compound; symmetry; theory; remark; result; experimental value
Y2MnNi2Ge5; Ibam, #72; r2SCAN; -; "site magnetic moment (max.) 3.12 μ_B; magnetisation μ0M 0.00 T; abs(P(EF)) 0.00 %; magnetic energy difference ΔE = E_other − EFM (lowest-energy other order) -8 meV per magnetic atom"; -
NiPd4; P-3m1, #164; r2SCAN; -; "site magnetic moment (max.) 1.15 μ_B; magnetisation μ0M 0.38 T; abs(P(EF)) 58 %; magnetic energy difference ΔE = E_other − EFM (lowest-energy other order) 22 meV per magnetic atom"; -
WFe4; Fmmm, #69; r2SCAN; the magnetic order is undecided; "site magnetic moment (max.) 2.84 μ_B; magnetisation μ0M 0.00 T; abs(P(EF)) 0.00 %; magnetic energy difference ΔE = E_other − EFM (lowest-energy other order) -2.3 meV per magnetic atom"; -
GdBeC2; P42/mbc; r2SCAN; the magnetic order is undecided; "site magnetic moment (max.) 6.97 μ_B; magnetisation μ0M 0.00 T; abs(P(EF)) 0.00 %; magnetic energy difference ΔE = E_other − EFM (lowest-energy other order) 0.0 meV per magnetic atom"; -
ZrRu2O6; P-31m, #162; r2SCAN; -; "site magnetic moment (max.) 1.13 μ_B; magnetisation μ0M 0.00 T; magnetic energy difference ΔE = E_other − EFM (lowest-energy other order) -10 meV per magnetic atom"; -
La5V14Al12; P-4m2, #115; r2SCAN; -; "site magnetic moment (max.) 1.94 μ_B; magnetisation μ0M 0.00 T; abs(P(EF)) 0.00 %; magnetic energy difference ΔE = E_other − EFM (lowest-energy other order) -25.2 meV per magnetic atom"; -
Ba5CuC2O2; C2/m, #12; r2SCAN; the magnetic order is undecided; "site magnetic moment (max.) 0.05 μ_B; magnetisation μ0M 0.01 T; abs(P(EF)) 6 %"; -
ScCo2Pt; P4mm, #99; r2SCAN; the magnetic order is undecided; "site magnetic moment (max.) 1.96 μ_B; magnetisation μ0M 0.73 T; abs(P(EF)) 35 %; magnetic energy difference ΔE = E_other − EFM (lowest-energy other order) 0.0 meV per magnetic atom"; -
LiBaBiIrO6; Cm, #8; HSE06; the magnetic order is undecided; "site magnetic moment (max.) 1.07 μ_B; magnetisation μ0M 0.00 T; magnetic energy difference ΔE = E_other − EFM (lowest-energy other order) -25 meV per magnetic atom"; -
NbVS3; P6322, #182; r²SCAN+rVV10; the magnetic order is undecided; "site magnetic moment (max.) 1.76 μ_B; magnetisation μ0M 0.00 T; abs(P(EF)) 0.00 %; magnetic energy difference ΔE = E_other − EFM (lowest-energy other order) -3 meV per magnetic atom"; -
Ta2O2N; P-6m2, #187; r2SCAN; the magnetic order is undecided; "site magnetic moment (max.) 0.10 μ_B; magnetisation μ0M 0.14 T; abs(P(EF)) 79 %"; -
NiGaO3; R3c, #161; r²SCAN+U; -; "site magnetic moment (max.) 1.17 μ_B; magnetisation μ0M 0.25 T; abs(P(EF)) 100 %; magnetic energy difference ΔE = E_other − EFM (lowest-energy other order) 60 meV per magnetic atom"; -
VSb3S6; P21/m, #11; r²SCAN+rVV10; the magnetic order is undecided; "site magnetic moment (max.) 1.72 μ_B; magnetisation μ0M 0.10 T; magnetic energy difference ΔE = E_other − EFM (lowest-energy other order) 0.0 meV per magnetic atom"; -
Sn2VO5; P21/c; r²SCAN+U+rVV10; the magnetic order is undecided; "site magnetic moment (max.) 0.81 μ_B; magnetisation μ0M 0.11 T; magnetic energy difference ΔE = E_other − EFM (lowest-energy other order) 0.0 meV per magnetic atom"; -
CuCoScF7; P21/c, #14; r²SCAN+U; the magnetic order is undecided; "site magnetic moment (max.) 2.60 μ_B; magnetisation μ0M 0.19 T; magnetic energy difference ΔE = E_other − EFM (lowest-energy other order) -9 meV per magnetic atom"; -
β-V2O(PO4); I41/amd, #141; r²SCAN+U; -; "site magnetic moment (max.) 1.92 μ_B; magnetisation μ0M 0.65 T; abs(P(EF)) 100 %"; "V2O(PO4) (C2/c): ordered moment 1.2 μB (single crystal, for V, 4 K, single-crystal neutron diffraction); VP0.5O2.5 (alloy, C2/c): saturation moment per atom 0.0675 μB (2 K, magnetisation)"